Computed values

Compound, Symmetry, Case, Method, Volume per atom [Å^3/atom], lab value
Mn5 Te4, I4/m, non-spin-polarized, r²SCAN, 18.0, -
CsCuBr3, I4/mmm, +2.4% uniaxial strain along [001], HSE, 33.7, unstrained CsCuBr3 (C2221): volume = 30.98 Å³/atom (diffraction)